| Compound | Symmetry | Case | Method | Remark | Volume [Å³/atom] | measured |
|---|---|---|---|---|---|---|
| YbFCl | P4/nmm | P = 3 GPa | GGA-PBEsol | doubtful: two programs disagree under PBEsol | 14.7 | - |
| C4H3F2N | Pbca | at 2 GPa | LDA | - | 8.5 | C4H3F2N (Pbca) at ambient pressure: volume 10.40 Å³/atom (120 K, diffraction) |
| dititanium carbide | P3̄m1 | - | r²SCAN | - | 13.3 | - |
| Ni₈AuPdSn₂ | P3m1 | - | HSE | - | 12.9 | - |
| MgNa₂SnS₄ | P4̄2m | - | GGA-PBEsol | - | 25.8 | - |
| NaNi2Ga | P63/mmc | - | GGA-PBEsol | - | 18.1 | - |
| C₁₄H₂₄Si₂ | C2/m | P = 1 GPa | rVV10 | - | 8.9 | C14H24Si2 (C2/m) at ambient pressure: volume 10.27 Å³/atom (173 K, diffraction) |
| MgCu₂WN₄ | I4̄2m | uniaxially strained by -1.5% along [100] | r²SCAN | - | 12.0 | - |
| CdAl₄As₂P₂S | Pm | under biaxial strain of +0.75% in the (001) plane | r²SCAN | - | 22.5 | - |
| Mg₂GeS₄ | Fd3̄m | - | HSE | - | 19.4 | - |
| Y4Ag3Cd | P4/mmm | - | PET-MAD-S 1.6 (machine-learned potential) | - | 24.4 | - |
| TaCo2 | Fd-3m | - | LDA | doubtful | 11.9 | volume 12.59 Å³/atom (diffraction) |
| dolomite CaMgC2O6 | R-3 | +0.8% uniaxial strain along [11-20] | r²SCAN | - | 10.7 | unstrained CaMgC2O6 (R-3): volume 10.69 Å³/atom (diffraction) |
| MgCdHg₂Se₄ | R3m | 20% unlike-species pairs, R3m ordering | SevenNet-0+D3(BJ) (machine-learned potential) | - | 28.4 | - |
| Hf2PdNi3Al2 | P3m1 | -0.5% uniaxial strain along [11-20] | MACE-MPA-0 (machine-learned potential) | - | 15.1 | - |
| HfTi₃C₂N₂ | Pmmm | under biaxial strain of -1% in the (001) plane | MACE-MPA-0 (machine-learned potential) | - | 10.3 | - |